{"compound": "monoclinic Li₂PbSnS₂Se₂", "space_group": "No. 3", "method": "DFT-HSE06", "calculated smallest direct gap [eV]": 2.812}
{"compound": "γ-nitrogen (N)", "system": "under an applied pressure of 1 GPa", "method": "HSE06+D3", "calculated band gap [eV]": 8.7, "experiment": "N2 (Pa-3): optical gap 8.5 eV (film, 6 K, VUV absorption)"}
{"compound": "CdCr2TiO6", "space_group": "R3", "method": "DFT-PBEsol", "net moment [μB per atom]": 0.6}
{"compound": "rhombohedral HfAlS₂", "space_group": "No. 166", "system": "at the lattice parameters of HfInS₂", "method": "DFT-HSE06", "density of states within about 0.2 eV of the Fermi level [states/eV per atom]": 0.295, "mean Fermi velocity [10⁵ m/s]": 7.845}
{"compound": "tetragonal USbBi", "space_group": "No. 129", "system": "+3.6% equibiaxial strain in (001)", "method": "HISS", "calculated band gap [eV]": 0.0}
{"compound": "orthorhombic SrSn₃Ti₄O₁₂", "space_group": "No. 38", "system": "-0.5% axial strain in the [010] direction", "method": "PET-OMat-S (machine-learned potential)", "volume [Å³ per atom]": 14}
{"compound": "trigonal LaSnSbO₆", "space_group": "No. 162", "method": "LAK", "remark": "doubtful: it includes the strain energy of another functional's geometry", "energy of formation [eV per atom]": -2.5}
{"compound": "orthorhombic FePd₃Cu", "space_group": "No. 63", "method": "DFT-r2SCAN", "volume [Å³ per atom]": 14}
{"compound": "triclinic C₆H₁₈N₈O₆S₂", "space_group": "No. 2", "system": "-2.4% equibiaxial strain in (001)", "method": "r2SCAN+D3(BJ)", "energy relative to the unstrained cell [meV/atom]": 1.225, "mean in-plane stress, positive in tension [GPa]": -0.985}
{"compound": "hexagonal PtTi₂Se₂Te₄", "space_group": "No. 187", "method": "r2SCAN+rVV10", "density of states within about 0.2 eV of the Fermi level [states/eV per atom]": 0.591}
{"compound": "monoclinic SiSSe", "space_group": "No. 3", "system": "at the lattice parameters of GeSSe", "method": "r2SCAN+D3(BJ)", "mean distance to the nearest neighbour [Å]": 2.228, "mean distance from the Si site to its 4 nearest neighbours [Å]": 2.248}
{"compound": "tetragonal La₂Ni₄InSi₃", "space_group": "No. 115", "system": "-4.5% axial strain in the [100] direction", "method": "DFT-r2SCAN", "volume [Å³ per atom]": 17}
{"compound": "tetragonal La₂PdZnP₂O₂", "space_group": "No. 115", "method": "DFT-r2SCAN", "density of states within about 0.2 eV of the Fermi level [states/eV per atom]": 0.434}
{"compound": "C5H4N2O2", "space_group": "P21/m", "system": "at 1 GPa", "method": "HISS", "calculated band gap [eV]": 4.9}
{"compound": "tetragonal YScOS₂", "space_group": "No. 129", "system": "at the lattice parameters of LaScOS₂", "method": "DFT-PBEsol", "mean distance to the nearest neighbour [Å]": 2.379, "mean distance from the Y site to its 4 nearest neighbours [Å]": 2.229}
{"compound": "Mg2STe", "space_group": "Cm", "method": "WC", "remark": "doubtful: it includes the strain energy of another functional's geometry", "energy of formation [eV per atom]": -1.1}
{"compound": "BN", "space_group": "Fmm2", "system": "+3% shear strain between [100] and [010]", "method": "rev-vdW-DF2", "hole mass (harmonic mean over directions) [m_e]": 0.925, "energy relative to the unstrained cell [meV/atom]": 0.290, "shear stress [GPa]": 0.342}
{"compound": "rhombohedral LiOsBr₆", "space_group": "No. 166", "system": "under an applied pressure of 1 GPa", "method": "DFT-PBEsol", "net moment [μB per atom]": 0.3}
{"compound": "orthorhombic Ta₃Ir₂PdGaAl₂", "space_group": "No. 38", "method": "DFT (LDA)", "volume [Å³ per atom]": 15}
{"compound": "tetragonal MgSn₅O₆", "space_group": "No. 99", "system": "+1% equibiaxial strain in (001)", "method": "r2SCAN+D3(BJ)", "hole mass (harmonic mean over directions) [m_e]": 1.441, "energy relative to the unstrained cell [meV/atom]": 1.843, "mean in-plane stress, positive in tension [GPa]": 1.858}
{"compound": "C6H14N2", "space_group": "P21/c", "system": "+2.25% biaxial strain in the (001) plane", "method": "rVV10", "calculated smallest direct gap [eV]": 4.278}
{"compound": "rhombohedral ordered CdS₀.₅Se₀.₅", "space_group": "No. 166", "system": "under +1.5% shear between [11̄00] and [112̄0]", "method": "DFT-HSE06", "calculated smallest direct gap [eV]": 0.749, "energy relative to the unstrained cell [meV/atom]": 0.528, "shear stress [GPa]": 0.519}
{"compound": "monoclinic ordered HfTe₀.₂₅Se₀.₇₅", "space_group": "No. 5", "system": "+0.8% equibiaxial strain in (010)", "method": "DFT-PBEsol", "energy relative to the unstrained cell [meV/atom]": 1.745, "mean in-plane stress, positive in tension [GPa]": 1.856}
{"compound": "trigonal HfSn₂PtS₈", "space_group": "No. 156", "system": "+3.6% equibiaxial strain in (0001)", "method": "evGW0@PBEsol", "calculated band gap [eV]": 1.2}